Simulation summary

Within r2SCAN+rVV10, Zr2SBr2 (space group R-3m) is found to have a heat of formation of -1.58 eV atom⁻¹.

Au2Ho3 (space group P4/mbm) was studied in r2SCAN, where its heat of formation equals -0.79 eV atom⁻¹.

Ni2K3O5 (space group P-1) was studied in r2SCAN+U, where its heat of formation equals -1.19 eV atom⁻¹.

Within optB86b-vdW, TlOCl (space group P4/nmm) is found to have a heat of formation of -0.74 eV atom⁻¹.

Cs2HgSiF6 (space group Fm-3m) was studied in r2SCAN, where its heat of formation equals -3.02 eV atom⁻¹.

PdTlLiF6 (space group P312) was studied in r2SCAN, where its heat of formation equals -2.06 eV atom⁻¹.

Within PBE+U, Fe2NaOF5 (space group Imm2) is found to have a heat of formation of -2.52 eV atom⁻¹.

MgSrSi (space group P-62m) was studied in LAK, where its heat of formation equals -0.33 eV atom⁻¹.

Within HSEsol, HgKCl3 (space group Pm-3m) is found to have a heat of formation of -1.24 eV atom⁻¹. Experimentally, HgKCl3 (phase not stated) has a formation enthalpy of -671.1 kJ/mol.

Co2S (space group Fm-3m) was studied in PBE, where its heat of formation equals -0.19 eV atom⁻¹.

Within HSEsol, Al2CaTe4 (space group I-4) is found to have a heat of formation of -0.87 eV atom⁻¹.

Li4H2B4O9 (space group C2) was studied in r2SCAN+rVV10, where its heat of formation equals -2.35 eV atom⁻¹.

Within r2SCAN+D4, GeCl2F2 (space group P-43m) is found to have a heat of formation of -1.80 eV atom⁻¹.

Within r2SCAN+U, NiK3F6 (space group C2/m) is found to have a heat of formation of -2.63 eV atom⁻¹.

Mo2MnO7 (space group R-3) was studied in r2SCAN, where its heat of formation equals -2.09 eV atom⁻¹.

Within PBE, LaBr2 (space group P63/mmc) is found to have a heat of formation of -1.81 eV atom⁻¹.

CsKPb2F6 (space group Fm-3m) was studied in PBE, where its heat of formation equals -2.47 eV atom⁻¹.

K2PdF4 (space group C2/m) was studied in r2SCAN+rVV10, where its heat of formation equals -2.41 eV atom⁻¹.

Within r2SCAN, Ti2MnCu (space group Fm-3m) is found to have a heat of formation of -0.07 eV atom⁻¹.

Gd3SbO7 (space group Cmcm) was studied in r2SCAN, where its heat of formation equals -3.16 eV atom⁻¹.

AgBa2IO6 (space group I4/m) was studied in r2SCAN+rVV10, where its heat of formation equals -1.73 eV atom⁻¹.

Within r2SCAN, BaAlBO3F2 (space group P-62c) is found to have a heat of formation of -3.45 eV atom⁻¹.

Within r2SCAN+rVV10, SnS (space group Pmn2_1) is found to have a heat of formation of -0.47 eV atom⁻¹. In the lab, SnS (Pnma) shows a formation enthalpy of -105 kJ/mol.

HfSe2 (space group P42/mnm) was studied in r2SCAN, where its heat of formation equals -1.40 eV atom⁻¹.

Bi2LaLi3 (space group P-3m1) was studied in r2SCAN+rVV10, where its heat of formation equals -0.88 eV atom⁻¹.

Within r2SCAN, NiO2H (space group Cmc2_1) is found to have a heat of formation of -1.04 eV atom⁻¹. In experiments on NiO2H (phase not stated), the formation enthalpy is -391.2 kJ/mol (298 K).

Be4CoNb (space group P6/mmm) was studied in r2SCAN, where its heat of formation equals -0.16 eV atom⁻¹.

Cu3Sr2BaP3 (space group P-62m) was studied in r2SCAN+rVV10, where its heat of formation equals -0.92 eV atom⁻¹.

In2RbCl2F5 (space group I4/mmm) was studied in r2SCAN, where its heat of formation equals -2.46 eV atom⁻¹.

Ti2CoNaO6 (space group Cm) (spin polarisation off) was studied in r2SCAN+U, where its heat of formation equals -2.54 eV atom⁻¹.

β-AlNa3H6 (space group Fm-3m) was studied in r2SCAN, where its heat of formation equals -0.23 eV atom⁻¹. In experiments on AlNa3H6 (P21/c), the formation enthalpy is -238 kJ/mol, or -0.247 eV per atom.

Within PBE, CaSe2 (space group Pnnm) is found to have a heat of formation of -1.23 eV atom⁻¹.